Simulation summary

Ga2 Ni1 S4 in #164
functional: r2SCAN+rVV10
computed VBM–CBM gap: 1.13 eV
measured: band gap = 1.6 eV (0 K, indirect absorption edge against temperature)

Ag1 F4 Y1 in #8
functional: r2SCAN meta-GGA
computed VBM–CBM gap: 3.24 eV

LiSrAlN2 in P21/c
functional: HSE06 hybrid DFT
computed VBM–CBM gap: 3.47 eV

As2 Mo1 Se1 in #2
functional: HSE06+D3
computed VBM–CBM gap: 0.00 eV

thoreaulite (SnTa2O6)
functional: DD-r2SCANH with spin-orbit coupling
computed VBM–CBM gap: 3.47 eV

Co2Ni8OsPt9 in I4/m
functional: r2SCAN meta-GGA
computed VBM–CBM gap: 0.00 eV

Co1 Rh1 Te1 Zn1 in #115
functional: r2SCAN meta-GGA
computed VBM–CBM gap: 0.00 eV

F32 Ge8 Hf2 Mo1 Ta1 in #2
functional: HSE06 hybrid DFT
computed VBM–CBM gap: 3.63 eV

Al3 N1 Ti2 in #194
functional: GGA-PBEsol
computed VBM–CBM gap: 0.00 eV

PdAu3Re4N8 in P63/mmc
functional: GGA-PBEsol
computed VBM–CBM gap: 0.00 eV

Ba1 Ge1 O6 Sr1 Ti1 in #216
functional: HSE06 hybrid DFT
computed VBM–CBM gap: 4.31 eV

Al6 Mg1 O16 Ti1 Zn4 in #166
functional: evGW0
computed VBM–CBM gap: 6.25 eV